PBEsol run on tetragonal zirconium silicate (ZrSiO₄) (space group I4₁/amd), point defect Ga_{Zr}, 1 in 6 finished: calculated largest gap near EF = 3.700 eV, calculated HOMO-LUMO gap = 0.000 eV; vs measured: undoped ZrSiO4 (I41/amd): band gap = 7.1 eV (estimate from synchrotron-excited luminescence spectra)